{"compound": "Si3C", "space_group": "P3m1, #156", "method": "PBEsol", "lattice constant a [Å]": 3.360, "cell parameter along the c axis [Å]": 5.915}
{"compound": "scandium monogermanide", "space_group": "Cmcm, #63", "system": "(001) face, 9.3 Å film", "method": "PBE", "electron work function [eV]": 3.74}
{"compound": "AuGa", "space_group": "Pnma, #62", "observed": "volume 17.14 Å³/atom (diffraction)", "method": "PBE", "mean atomic volume [A^3/atom]": 18.5}
{"compound": "boron antimonide", "space_group": "F-43m, #216", "system": "(110) face, 3.7 Å film", "method": "r2SCAN+rVV10", "electron affinity (EA) [eV]": 4.09}
{"compound": "CsAuI2Cl", "space_group": "I4/mmm", "method": "PBE", "heat of formation [eV per atom]": -0.94}
{"compound": "In2PO5", "space_group": "P-1, #2", "method": "PBE", "heat of formation [eV per atom]": -1.83}
{"compound": "manganese sulfide", "space_group": "Fm-3m, #225", "system": "(001) face, 14.9 Å film", "method": "PBEsol", "remark": "not the ground state", "net spin moment [μB per atom]": 2.11}
{"compound": "Ti3Nb3Al2C4", "space_group": "P-3m1", "method": "rSCAN", "electronic DOS in a window of about ±0.4 eV centered on the Fermi energy [states/eV per atom]": 0.301}
{"compound": "MgZn3O4", "space_group": "Pm-3m, #221", "system": "neutral F_i center, 32-atom cell", "method": "PBEsol+D3", "total spin moment per cell [μB]": 1, "max. atomic spin moment m_s [μB]": 0.476}
{"compound": "layered hexagonal AlN", "space_group": "P63/mmc", "system": "Ge substituting for Al, 1 in 16", "method": "PBEsol", "lattice constant a [Å]": 3.318, "cell parameter along the c axis [Å]": 4.175, "mean distance between the dopant and its 5 nearest neighbours [Å]": 2.039, "change in cell volume per atom [%]": 1.879}
{"compound": "Li3LaCSe", "space_group": "P3m1", "method": "SevenNet-0 (machine-learned potential)", "lowest zone-center optical phonon frequency (negative if imaginary) [cm⁻¹]": 88.21}
{"compound": "CaMg2Sb2", "space_group": "P-3m1", "system": "(0001) surface, 14.9 Å film", "method": "HSE06@PBE", "electron affinity (EA) [eV]": 2.33}
{"compound": "GeSiO4", "space_group": "P2_1, #4", "system": "(001) face, 14.3 Å film", "method": "PBE0@PBE", "theoretical E_g (direct) [eV]": 5.275}
{"compound": "In2GaAl3N6", "space_group": "P31m", "system": "(10-10) surface, 4.9 Å film", "method": "PBE", "E_surf [J m-2]": 1.65}
{"compound": "Rh", "space_group": "Fm-3m", "system": "(311) surface, 4.6 Å film", "method": "PBE", "remark": "doubtful: it includes the strain energy of another functional's geometry", "E_surf [J m-2]": 2.45}
{"compound": "InGa3As2Sb2", "space_group": "Pm, #6", "method": "PBE", "electronic DOS in a window of about ±0.4 eV centered on the Fermi energy [states/eV per atom]": 0.097}
{"compound": "ZrNbN2", "space_group": "P4/mmm, #123", "method": "PBEsol", "remark": "doubtful: it includes the strain energy of another functional's geometry", "ΔE_mix vs. Fm-3m ZrN and Fm-3m NbN [meV atom⁻¹]": 5.034}
{"compound": "tellurium", "space_group": "P3_121, #152", "system": "(0001) face, 11.9 Å film", "observed": "Te (A8, P3121): work function 4.73 eV (thermionic)", "method": "PBE", "electron work function [eV]": 5.53}
{"compound": "Mg3ZnSe4", "space_group": "Pm-3m, #221", "method": "optB88-vdW", "mean atomic volume [A^3/atom]": 20.9}
{"compound": "HfTlAlBi2", "space_group": "P-4m2, #115", "system": "Ge_Bi center, 1 in 10", "method": "PW91", "electronic DOS in a window of about ±0.4 eV centered on the Fermi energy [states/eV per atom]": 0.634}
{"compound": "Ti4Ta2NbMoC8", "space_group": "Pm, #6", "method": "LAK", "remark": "doubtful: it includes the strain energy of another functional's geometry", "heat of formation [eV per atom]": -0.73}
{"compound": "HfZrN2", "space_group": "C2/m, #12", "method": "PBE", "electronic DOS in a window of about ±0.2 eV centered on the Fermi energy [states/eV per atom]": 0.297}
{"compound": "CoAg2Cu", "space_group": "C2/m, #12", "system": "(010) face, 5.4 Å film", "method": "EAM (force field)", "E_surf [J m-2]": 1.30}
{"compound": "Ga2AlSb3", "space_group": "C2221", "system": "(110) surface, 11.6 Å film", "method": "HSE06@PBE", "theoretical E_g (direct) [eV]": 0.861}
{"compound": "baddeleyite-type NbNO", "system": "C_N center, 12.5% C", "method": "PBEsol", "total spin moment per cell [μB]": 0.922, "max. atomic spin moment m_s [μB]": 0.204}
{"compound": "MgCdHgSe3", "space_group": "P3m1, #156", "system": "neutral V_Mg center, 24-atom cell, from the pure elements", "method": "PET-OMat-S (machine-learned potential)", "formation energy [eV]": 4.47}
{"compound": "InGaO3", "space_group": "R-3, #148", "system": "Pb_Ga center, 25% Pb", "method": "PBEsol", "lattice constant a [Å]": 5.378, "cell parameter along the c axis [Å]": 14.25, "mean distance between the dopant and its 6 nearest neighbours [Å]": 2.288, "change in cell volume per atom [%]": 6.239}
{"compound": "Cd2SSe", "space_group": "Pmn2_1, #31", "system": "(100) face, 8.4 Å film", "method": "PBEsol", "E_surf [J m-2]": 0.37}
{"compound": "LiMgAs", "space_group": "F-43m, #216", "system": "(110) face, 11.0 Å film", "method": "PBE", "IP [eV]": 4.58}
{"compound": "TiCrC2", "space_group": "R-3m, #166", "system": "(11-20) face, 4.4 Å film", "method": "PET-OMat-S (machine-learned potential)", "E_surf [J m-2]": 2.74}
{"compound": "CsHg2", "space_group": "Fd-3m, #227", "system": "neutral Hg_i center, 24-atom cell", "method": "revTPSS", "remark": "doubtful", "electronic DOS in a window of about ±0.4 eV centered on the Fermi energy [states/eV per atom]": 0.655}
{"compound": "MgSb2", "space_group": "P21/m", "system": "(010) surface, 4.0 Å film", "method": "optB88-vdW", "electronic DOS in a window of about ±0.2 eV centered on the Fermi energy [states/eV per atom]": 0.444}